[MACE-MPA-0 (machine-learned potential)] In3Al2As5 in R3m, +1.5% uniaxial strain along [0001]: lowest ω_opt(Γ) (< 0 if imaginary) = 32.32 cm-1
[rSCAN] GaSH in P-6m2: atomic volume = 11.9 A^3/atom
[HSEsol+SOC] SrLa2SnO6 in R3: atomic volume = 15.3 A^3/atom
[SCAN+rVV10] AlBiSe2 in C2/c (remark: doubtful: it includes the strain energy of another functional's geometry): enthalpy of formation = -0.63 eV per atom
[LDA] VPbO2 in R-3m, +1% [1-100] uniaxial strain: N(E) within ~0.2 eV of E_F = 0.965 states/eV per atom, mean magnitude of the group velocity on the Fermi surface = 2.172 10⁵ m/s, spin polarization around the Fermi energy = 89.74 %, largest atomic spin magnetic moment = 1.652 Bohr magnetons
[HSE06] Pb5HgS6 in P-3m1: enthalpy of formation = -0.47 eV per atom
[r2SCAN+SOC] Ta5W3N8 in C2/m: N(E) within ~0.4 eV of E_F = 0.353 states/eV per atom, energy of mixing ΔE_mix (reference states: WN and TaN, both in space group P63mc) = -13.50 meV atom⁻¹
[rVV10] NiSe6I2 in P-1 (remark: doubtful: the gap is so narrow that the bands may be inverted): directionally averaged hole effective mass (harmonic mean) = 1.292 m_0
[PET-OMat-S (machine-learned potential)] chalcopyrite ZnSnAs2: atomic volume = 26.3 A^3/atom [experiment: volume = 25.04 Å³/atom (diffraction)]
[LDA] PdO2 in R-3m (remark: doubtful): directionally averaged hole effective mass (harmonic mean) = 4.533 m_0
[PBEsol] Hf4V2CN in P-3m1: total magnetic moment per atom = 0.23 μB/atom
[r2SCAN] phenacite-type Ge3N4, at 10 GPa: ΔV/V_0 = -4.494 %
[LDA] CdGe2I6 in C2/m: calculated direct gap E_g,dir = 2.157 eV
[CAM-B3LYP] HgZn4SSe4 in R3m, +0.5% (10-10) biaxial strain: calculated direct gap E_g,dir = 3.580 eV, E_strain = 0.432 meV atom⁻¹, average in-plane normal stress (+ tensile, − compressive) = 0.579 GPa
[LDA] InSbO3 in R3m, at 4.5 GPa: atomic volume = 14.6 A^3/atom
[PBEsol] SrAsH in P21/m: electron band mass = 0.37 m_0